Computed values

- ScGaAl2N4 (P4mm), -3% uniaxial strain along [100]: GW (G0W0 from PBE) theoretical band gap 1.63 eV
- wurtzite InN (P63mc): LDA (remark: doubtful) isotropic shear modulus μ (Hill approximation) 51.45 GPa, modulus of elasticity (Hill average) 136.9 GPa, elastic modulus C11 211.7 GPa, elastic modulus C12 108.3 GPa, elastic modulus C13 89.56 GPa, elastic modulus C33 213.7 GPa [lab value: C12 104 GPa (wurtzite, 300 K); InN (P63mc): C11 225 GPa (film, grazing-incidence inelastic x-ray scattering), C13 108 GPa (film, grazing-incidence inelastic x-ray scattering), C33 265 GPa (film, grazing-incidence inelastic x-ray scattering)]